Calculated properties

Compound	Space group	Method	B_0 [GPa]	measured
InOBr (indium oxybromide)	I4/m	r2SCAN+rVV10	58	-
Cs2SbBr6	Fm-3m	r2SCAN+rVV10	17	-
MgGeWO6	P42nm	r2SCAN+U	203	-
HfSc2Li2C2O2	R-3m	r²SCAN	156	-
Sr2N (strontium subnitride)	R-3m	r²SCAN	27	bulk modulus 33 GPa (synchrotron powder XRD in a diamond-anvil cell at room temperature)
2H beta-gallium selenide	-	r2SCAN+D4	30	GaSe (P-6m2): bulk modulus 34 GPa (give or take 2, by compression)
GaTe (gallium telluride)	P-3m1	r2SCAN+rVV10	26	GaTe (C2/m): bulk modulus 30 GPa (lattice constants under pressure)
Se2S	C2/m	r2SCAN+rVV10	28	-
CsAu (cesium auride)	Fm-3m	r2SCAN+rVV10	12	-
Sc2BiO2	I4/mmm	r²SCAN	86	-
Ga2MoNb4Ti	P-4m2	r²SCAN	171	-
Be3Pd2B	P63/mmc	r²SCAN	194	-